At the r²SCAN+U level, Cu3Mo2O9 [Pnma] shows a maximum local moment m_max of 0.73 Bohr magnetons, a magnetization of 0.00 T and a lowest energy among non-FM spin configurations, referenced to FM of -10 meV per magnetic atom. When Cu3Mo2O9 (Pnma) is measured, the ordered moment is 0.74 μB (for Cu, the largest of the copper sites' moments, at 1.6 K, by neutron diffraction, on a powder).
At the r2SCAN level, Ti5Sb [Cmmm] shows a calculated band gap Eg of 0.00 eV.